Calculated properties

With DFT-r2SCAN, we obtain for orthorhombic TaHfV2N4 (Pmm2, orthorhombic) a mass density of 10.72 g/cm^3, an average nearest-neighbour interatomic distance of 2.134 Å, a length of lattice vector a of 2.897 Å, a b-axis length of 5.540 Å, a c of 4.994 Å and a ⟨d⟩ from the Hf site to its 6 NNs of 2.204 Å.
Calculations on trigonal IrPt2 (P-3m1, trigonal) with DFT-PBEsol yield a mass density of 21.92 g/cm^3, an average nearest-neighbour interatomic distance of 2.719 Å, a length of lattice vector a of 2.758 Å, a c of 6.694 Å and a ⟨d⟩ from the Ir site to its 12 NNs of 2.739 Å.
Calculations on orthorhombic TiW3 (Immm, orthorhombic) with DFT-r2SCAN yield a mass density of 15.71 g/cm^3, an average nearest-neighbour interatomic distance of 2.714 Å, a length of lattice vector a of 3.160 Å, a b-axis length of 4.440 Å, a c of 9.033 Å and a ⟨d⟩ from the Ti site to its 8 NNs of 2.764 Å.
With r²SCAN+rVV10, we obtain for monoclinic Pt2InF8 (C2/m, monoclinic) (remark: doubtful: two programs disagree under rVV10) a mass density of 7.121 g/cm^3, a length of lattice vector a of 8.204 Å, a b-axis length of 7.013 Å and a conventional unit-cell parameter β of 106.7 °.
Calculations on hexagonal TiAuZn4 (P6/mmm, hexagonal) with DFT-r2SCAN yield a mass density of 9.374 g/cm^3, an average nearest-neighbour interatomic distance of 2.586 Å, a length of lattice vector a of 4.266 Å, a c of 5.693 Å and a ⟨d⟩ from the Ti site to its 14 NNs of 2.825 Å.
Calculations on tetragonal Sr2Zn2BiSbF2 (P4mm, tetragonal) with DFT-r2SCAN yield a mass density of 6.277 g/cm^3, an average nearest-neighbour interatomic distance of 2.633 Å, a length of lattice vector a of 4.332 Å, a c of 9.510 Å and a ⟨d⟩ from the Sr site to its 4 NNs of 2.523 Å.
With DFT-r2SCAN, we obtain for monoclinic In4AlN3Sb2 (Cm, monoclinic) a mass density of 6.095 g/cm^3, an average nearest-neighbour interatomic distance of 2.215 Å, a length of lattice vector a of 14.56 Å, a b-axis length of 3.370 Å, a c of 10.25 Å and a conventional unit-cell parameter β of 123.3 °.
Calculations on trigonal SnZr2S3Se3 (P3m1, trigonal) with r²SCAN+D3(BJ) yield a mass density of 4.819 g/cm^3, an average nearest-neighbour interatomic distance of 2.611 Å, a length of lattice vector a of 3.733 Å, a c of 18.11 Å and a ⟨d⟩ from the Sn site to its 6 NNs of 2.638 Å.
With DFT-r2SCAN, we obtain for tetragonal Sc2Au2ZnCu (I4/mmm, tetragonal) a mass density of 9.952 g/cm^3, an average nearest-neighbour interatomic distance of 2.796 Å, a length of lattice vector a of 4.870 Å, a c of 17.24 Å and a ⟨d⟩ from the Zn site to its 10 NNs of 2.814 Å.
In experiments on C (P63/mmc), the density is 3.52 g/cm³ (hexagonal diamond (lonsdaleite, 2H), theoretical density from lattice constants) and a = 2.461, c = 6.709 Å (graphite, undoped, well-annealed natural graphite). With r²SCAN+rVV10, we obtain for graphite (C) (P63/mmc, hexagonal) (initial structure: P63/mmc) a mass density of 2.287 g/cm^3, an average nearest-neighbour interatomic distance of 1.419 Å, a length of lattice vector a of 2.457 Å, a c of 6.672 Å and a shortest C nearest-neighbor distance of 1.419 Å.
Calculations on tetragonal Pd4AuGaP (P4/mmm, tetragonal) with DFT-r2SCAN yield a mass density of 11.26 g/cm^3, an average nearest-neighbour interatomic distance of 2.526 Å, a length of lattice vector a of 3.936 Å, a c of 6.885 Å and a ⟨d⟩ from the Au site to its 12 NNs of 2.812 Å.
With DFT-r2SCAN, we obtain for rhombohedral BaSrAuGa (R3m, rhombohedral) a mass density of 5.318 g/cm^3, an average nearest-neighbour interatomic distance of 3.009 Å, a length of lattice vector a of 4.634 Å, a c of 24.77 Å and a ⟨d⟩ from the Au site to its 3 NNs of 2.675 Å.
Experimentally, RbScS2 (R-3m) has a = 3.83, c = 22.656 Å (293 K, diffraction). With DFT-PBEsol, we obtain for rhombohedral RbScS2 (R-3m, rhombohedral) a mass density of 3.435 g/cm^3, an average nearest-neighbour interatomic distance of 2.754 Å, a length of lattice vector a of 3.807 Å, a c of 22.48 Å and a ⟨d⟩ from the Sc site to its 6 NNs of 2.597 Å.
With HSE06+D3, we obtain for orthorhombic YSeI (Pmmn, orthorhombic) a mass density of 4.491 g/cm^3, an average nearest-neighbour interatomic distance of 2.895 Å, a length of lattice vector a of 4.225 Å, a b-axis length of 5.612 Å, a c of 9.194 Å and a ⟨d⟩ from the Se site to its 4 NNs of 2.842 Å.
With DFT-r2SCAN, we obtain for tetragonal HfNi2Si3 (P-4m2, tetragonal) a mass density of 7.156 g/cm^3, an average nearest-neighbour interatomic distance of 2.408 Å, a length of lattice vector a of 3.936 Å, a c of 5.693 Å and a ⟨d⟩ from the Hf site to its 4 NNs of 2.498 Å.
With DFT-r2SCAN, we obtain for Na2ZnCl4 (Cmmm) a mass density of 2.540 g/cm^3, an average nearest-neighbour interatomic distance of 2.560 Å, a length of lattice vector a of 8.059 Å, a b-axis length of 11.00 Å, a c of 3.734 Å and a ⟨d⟩ from the Zn site to its 6 NNs of 2.497 Å.
Calculations on SrGeP2 (I-42d) with DFT-r2SCAN yield a mass density of 3.794 g/cm^3, an average nearest-neighbour interatomic distance of 2.507 Å, a length of lattice vector a of 6.963 Å, a c of 8.024 Å and a ⟨d⟩ from the Sr site to its 4 NNs of 3.071 Å.
Calculations on trigonal LaGeTaO6 (P-31c, trigonal) with DFT-r2SCAN yield a mass density of 6.806 g/cm^3, an average nearest-neighbour interatomic distance of 1.973 Å, a length of lattice vector a of 5.152 Å, a c of 10.37 Å and a ⟨d⟩ from the Ge site to its 6 NNs of 1.901 Å.
With DFT-r2SCAN, we obtain for monoclinic ordered SiS0.5Se1.5 (C2, monoclinic) a mass density of 3.534 g/cm^3, an average nearest-neighbour interatomic distance of 2.217 Å, a length of lattice vector a of 10.62 Å, a b-axis length of 5.865 Å, a c of 5.767 Å and a conventional unit-cell parameter β of 121.7 °.
Calculations on tetragonal Mn2FeSi (P4/mmm, tetragonal) with DFT-PBEsol yield a mass density of 7.571 g/cm^3, an average nearest-neighbour interatomic distance of 2.399 Å, a length of lattice vector a of 3.901 Å, a c of 2.793 Å and a ⟨d⟩ from the Si site to its 14 NNs of 2.558 Å.
Calculations on orthorhombic Li5NCl2 (Immm, orthorhombic) with DFT-PBEsol yield a mass density of 1.646 g/cm^3, an average nearest-neighbour interatomic distance of 2.055 Å, a length of lattice vector a of 3.768 Å, a b-axis length of 5.678 Å, a c of 11.28 Å and a ⟨d⟩ from the Cl site to its 6 NNs of 2.529 Å.
With DFT-r2SCAN, we obtain for tetragonal Ca2PtNiGe2 (P-4m2, tetragonal) a mass density of 6.584 g/cm^3, an average nearest-neighbour interatomic distance of 2.680 Å, a length of lattice vector a of 4.246 Å, a c of 6.702 Å and a ⟨d⟩ from the Pt site to its 4 NNs of 2.507 Å.
With DFT-HSE06, we obtain for cubic Li3TaTe4 (P-43m, cubic) a mass density of 4.024 g/cm^3, an average nearest-neighbour interatomic distance of 2.682 Å, a length of lattice vector a of 6.649 Å and a ⟨d⟩ from the Te site to its 4 NNs of 2.753 Å.
With DFT-r2SCAN, we obtain for tetragonal TaAl5 (P4/mmm, tetragonal) a mass density of 5.412 g/cm^3, an average nearest-neighbour interatomic distance of 2.819 Å, a length of lattice vector a of 2.823 Å, a c of 12.16 Å and a ⟨d⟩ from the Al site to its 12 NNs of 2.834 Å.
Calculations on trigonal MgAgInSn (P3m1, trigonal) with DFT-r2SCAN yield a mass density of 6.202 g/cm^3, an average nearest-neighbour interatomic distance of 2.771 Å, a length of lattice vector a of 4.546 Å, a c of 5.471 Å and a ⟨d⟩ from the Ag site to its 8 NNs of 2.810 Å.
As measured, AuCu (tetra-auricupride, P4/mmm) has a density of 15.03 g/cm³. Calculations on AuCu (Pmma) with DFT-r2SCAN (remark: doubtful: two programs disagree under PBEsol) yield a mass density of 14.90 g/cm^3.
With DFT-r2SCAN, we obtain for SrNi2SiGe (Fmm2) a mass density of 5.875 g/cm^3, an average nearest-neighbour interatomic distance of 2.491 Å, an average bond length from Si to its 4 closest atoms of 2.285 Å and an average bond length from Ge to its 4 closest atoms of 2.358 Å.
Calculations on LaPtAl4Ge2 (R-3m) with DFT-r2SCAN yield a mass density of 5.955 g/cm^3, an average nearest-neighbour interatomic distance of 2.615 Å, a length of lattice vector a of 4.198 Å, a c of 32.18 Å and a ⟨d⟩ from the Pt site to its 8 NNs of 2.535 Å.
Calculations on hexagonal Ba3B2Sn3O12 (P-62m, hexagonal) with DFT-r2SCAN yield a mass density of 5.876 g/cm^3, an average nearest-neighbour interatomic distance of 1.862 Å, a length of lattice vector a of 8.934 Å, a c of 4.013 Å and a ⟨d⟩ from the Sn site to its 6 NNs of 2.071 Å.
Calculations on MgZnY (P-62m) with DFT-r2SCAN yield a mass density of 4.144 g/cm^3, an average nearest-neighbour interatomic distance of 2.993 Å, a length of lattice vector a of 8.130 Å, a c of 3.751 Å and a ⟨d⟩ from the Y site to its 12 NNs of 3.292 Å.
Calculations on orthorhombic ordered Cd0.75Zn0.25Te0.25S0.75 (Pmm2, orthorhombic) with DFT-HSE06 yield a mass density of 4.956 g/cm^3, an average nearest-neighbour interatomic distance of 2.492 Å, a length of lattice vector a of 4.220 Å, a b-axis length of 8.328 Å, a c of 5.972 Å and an average bond length from S to its 4 closest atoms of 2.532 Å.
Calculations on trigonal TiTa2W3N6 (P3m1, trigonal) with DFT-r2SCAN yield a mass density of 14.04 g/cm^3, an average nearest-neighbour interatomic distance of 2.178 Å, a length of lattice vector a of 2.891 Å, a c of 17.07 Å and a ⟨d⟩ from the W site to its 6 NNs of 2.182 Å.